Simulation summary

r2SCAN predicts that Pb₃O₄ (Pbam) has a volume per atom of 17.0 A^3/atom. Experimentally, Pb3O4 (P42/mbc) has a volume of 18.20 Å³/atom (293 K, diffraction).

r²SCAN+rVV10 gives PbCdSe2 (Pmmn) a volume per atom of 29.3 A^3/atom.

PBEsol predicts that NaZnSb (P4/nmm) has a volume per atom of 23.8 A^3/atom. In experiments on NaZnSb (P4/nmm), the volume is 24.61 Å³/atom (diffraction).

HSE12s predicts that Co₂B (I4/mcm) (+1% uniaxial strain along [110]) (remark: doubtful: it relaxed to a cell whose proportions differ from the given one's by over 8%) has a volume per atom of 9.7 A^3/atom. Measurements on unstrained Co2B (I4/mcm) find a volume of 8.85 Å³/atom (diffraction).